{"compound": "rock-salt TiC", "space_group": "Fm-3m", "system": "+1.5% uniaxial strain along [110]", "method": "PET-OMat-S (machine-learned potential)", "volume [Å^3/atom]": 10.3, "measured": "unstrained TiC (Fm-3m): volume = 10.13 Å³/atom (diffraction)"}
{"compound": "ZrWV2", "space_group": "Fm-3m", "method": "r2SCAN", "volume [Å^3/atom]": 15.9}